Formula  Space group  Functional  Result  observed
ZrTiSn  P63/mmc  r2SCAN  formation energy -0.48 eV per atom  -
Al₂CdTe₄  I-42m, No. 121  HSEsol  calculated least direct gap 2.13 eV; density 5.10 g/cm³; energy above competing phases 15 meV/atom  Al2CdTe4 (defect chalcopyrite (uncertain), I-4): density 5.1 g/cm³
bismuth tellurochloride  P4/nmm, No. 129  r2SCAN+rVV10  formation energy -0.58 eV per atom  BiTeCl (P63mc): formation enthalpy -165 kJ/mol (give or take 0.023, at 298 K, from vapour pressures)
Zn3CrS4  I222  r2SCAN+rVV10  calculated band gap 0.15 eV  -
sodium ferrate(IV)  P-1, No. 2  r2SCAN  largest atomic moment 2.84 μB; magnetisation 0.00 T; lead of parallel spins over the best other order -7 meV per magnetic atom  ordered moment 3.36 μB (for Fe, give or take 0.12, at 2 K, by neutron diffraction, on a powder)
Cs2SiF6  P-3m1  DD-r2SCANH with spin-orbit coupling  excess of the least direct gap over the band gap by DD-r2SCANH 0.00 eV  -
ZnCuRbTe₂  I-4m2, No. 119  HSEsol  calculated band gap 1.82 eV  -
EuIBr  Pnma, No. 62  r2SCAN+rVV10  shear modulus 17 GPa; Young's modulus 43 GPa  -
TlHgSi₅As₃  R3m, No. 160  r2SCAN+rVV10, averaged at 300 K  mean hole mass 1.33 mₑ  -
V₂B₃  Cmcm, No. 63  r2SCAN  density 5.42 g/cm³; energy above competing phases -3 meV/atom; cohesive energy 6.43 eV/atom; states at Fermi level 0.39 per eV per atom  -
AgHgSI  Pmc21  r2SCAN  net magnetic moment 0.00 μB per atom  -
Os₂GdCP  Cmcm, No. 63  r2SCAN  density 12.92 g/cm³; energy above competing phases 152 meV/atom; cohesive energy 6.82 eV/atom; states at Fermi level 0.32 per eV per atom  -